When P substituting for O (next to 1 Ir and 2 Pt) in IrPtO4 (space group P-421m) (1 in 16) is calculated with DFT (PBE), the cell length a is 4.634 Å, the lattice parameter c is 6.487 Å, the mean dopant-site bond length (CN = 3) is 2.134 Å and the atomic volume change ΔΩ/Ω0 is 4.266 %.
We ran SCAN on GaSb (space group P3m1) and found that its computed energy gap between occupied and unoccupied states is 0.000 eV.
We ran HSE06@PBE on the (10-10) surface of InGaAl2O6 (space group P-3m1) (8.2 Å film) and found that its CBM depth below vacuum is 4.01 eV.
We ran MACE-MPA-0 (machine-learned potential) on the orthorhombic magnesium germanium nitride (100) surface (space group Pna21) (10.9 Å film) and found that its γ_surf is 1.72 J/m².
When a 2D sheet of monoclinic HfSSe (space group P2/m) (3 layers) is calculated with rev-vdW-DF2, the CBM depth below vacuum is 5.43 eV.
When a Sb-on-Ge substitution (next to 4 Ge) in rhombohedral ordered Ge0.75Si0.25 (space group R3m) (1 in 21) is calculated with PET-MAD-S 1.6 (machine-learned potential), the substitution energy E_sub is 0.73 eV.
When orthorhombic Mn2CoIrSi2 (space group Pmc21) is calculated with revPBE, the electronic DOS in a window of about ±0.4 eV centered on the Fermi energy is 0.675 states/eV per atom, the near-EF spin polarization is -17.03 % and the maximum spin magnetic moment on a single atom is 2.907 Bohr magnetons.
We ran r2SCAN meta-GGA on the rhombohedral ordered InP0.5As0.5 (11-20) surface (space group R3m) (6.3 Å film) and found that its ionisation energy is 5.28 eV.
When neutral antisite Ga on the As sublattice (site 3 of 3) in triclinic Ga6PAs3Sb2 (space group P1) (24-atom cell) is calculated with DFT (PBE), the mean radial displacement of the defect's first coordination shell (positive outward) is -0.026 Å and the greatest distance moved by any host atom is 0.116 Å.
When the (110) surface of TiRuNiGa (space group P4mm) (8.7 Å film) is calculated with PET-MAD-S 1.6 (machine-learned potential), the γ_surf is 1.81 J/m².
We ran DFT (PBE) on monoclinic SnCSi6 (space group Pm) and found that its electronic DOS in a window of about ±0.4 eV centered on the Fermi energy is 0.164 states/eV per atom.
We ran DFT (PBEsol) on the rhombohedral ordered Ga0.4Al0.6As0.6Sb0.4 (11-20) surface (space group R3m) (8.3 Å film) and found that its CBM depth below vacuum is 4.20 eV.
When the hexagonal GaVC2 (11-20) surface (space group P63mc) (8.2 Å film) is calculated with revPBE, the CBM depth below vacuum is 3.50 eV.
We ran r2SCAN meta-GGA on a 2D sheet of TiSnW2S4Se4 and found that its electron work function is 5.74 eV.
We ran PBE+D3(BJ) on monoclinic ordered Hf0.75Zr0.25S0.25Se1.75 (space group Cm) (remark: doubtful: the gap is so narrow that the bands may be inverted) and found that its average electron effective mass is 0.41 m0.
We ran MEAM (force field) on Mn2CoNi (space group P4/mmm) (remark: doubtful: it relaxed to a cell whose proportions differ from the given one's by over 8%; without LO-TO splitting) and found that its highest-frequency Γ mode without LO–TO splitting is 277 1/cm.
Measurements on SrTiO3 (cubic perovskite, Pm-3m) find an ionisation energy of 7.5 eV ((001) face, photoelectron spectroscopy). We ran r²SCAN+D3(BJ)-ATM on the (100) surface of tetragonal SrTiO3 (space group I4/mcm) (11.1 Å film) and found that its ionisation energy is 6.54 eV.
We ran DFT (PBEsol) on a Se-on-Sb substitution in orthorhombic ordered AlAs0.75Sb0.25 (space group Pmm2) (1 in 4) and found that its substitution energy E_sub is -0.38 eV.
When the hexagonal BiPd (11-20) surface (space group P63/mmc) (8.5 Å film) is calculated with rVV10 (remark: doubtful), the electronic DOS in a window of about ±0.2 eV centered on the Fermi energy is 0.577 states/eV per atom.
We ran DFT (PBE) on Na substituting for Zr in HfZr (space group P-6m2) (1 in 18) and found that its cell length a is 3.218 Å, its lattice parameter c is 5.122 Å, its mean dopant-site bond length (CN = 12) is 3.212 Å and its atomic volume change ΔΩ/Ω0 is -0.007 %.
We ran rev-vdW-DF2 on the (11-20) surface of wurtzite InSb (space group P63mc) (6.9 Å film) (remark: doubtful: it includes the strain energy of another functional's geometry) and found that its γ_surf is 0.44 J/m².
When cubic ordered ZnSe0.75S0.25 (space group Pm-3m) is calculated with DFT (PBEsol), the E_form is -0.43 eV atom⁻¹.
When a 2D sheet of monoclinic BiSbS3 (space group P21/m) (2 layers) is calculated with optB88-vdW, the ionisation energy is 6.25 eV.
We ran r2SCAN meta-GGA on a Sn-on-As substitution (site 5 of 6) in trigonal InGa2As3 (space group P3m1) (1 in 18) (remark: doubtful: the moment doesn't fit the electron count, so bands are partly filled on this k-mesh) and found that its total spin magnetic moment of the cell is 0.556 Bohr magnetons and its maximum spin magnetic moment on a single atom is 0.107 Bohr magnetons.
We ran r²SCAN+rVV10 on a 2D sheet of rhombohedral ordered AlTe0.5Se0.5 (space group R3m) (3 layers) (remark: doubtful) and found that its ionisation energy is 5.13 eV.
We ran DFT (PBEsol) on the monoclinic Pd2Ni3 (001) surface (space group C2/m) (5.5 Å film) (remark: doubtful: it includes the strain energy of another functional's geometry) and found that its γ_surf is 2.48 J/m².
When a 2D sheet of orthorhombic MnCrAl2O4Cl4 (space group Fmm2) (1 layer) is calculated with LDA+U, the maximum spin magnetic moment on a single atom is 3.924 Bohr magnetons.
In experiments on SiO2 (P3121), the band gap is 8.9 eV (α-quartz). We ran HSEsol on alpha-quartz silica (space group P3121) and found that its computed band gap is 7.46 eV.
As measured, SnO2 (P42/mnm) has an ionisation energy of 8.6 eV. We ran DFT-LDA on the rutile tin dioxide (110) surface (space group P42/mnm) (10.1 Å film) and found that its ionisation energy is 7.47 eV.
We ran r2SCAN meta-GGA on the tetragonal ordered Hf0.5Ti0.5O2 (100) surface (space group I-4m2) (3.9 Å film) (remark: doubtful: it includes the strain energy of another functional's geometry) and found that its γ_surf is 0.81 J/m².
When the hexagonal TaMoCN (11-20) surface (space group P-6m2) (7.2 Å film) is calculated with DFT (PBE), the electronic DOS in a window of about ±0.2 eV centered on the Fermi energy is 0.357 states/eV per atom.
We ran DFT (PBEsol) on a neutral Cd vacancy defect in trigonal ordered Cd0.5Hg0.5Te (space group P3m1) (36-atom cell, from the pure elements) and found that its formation enthalpy is 2.11 eV.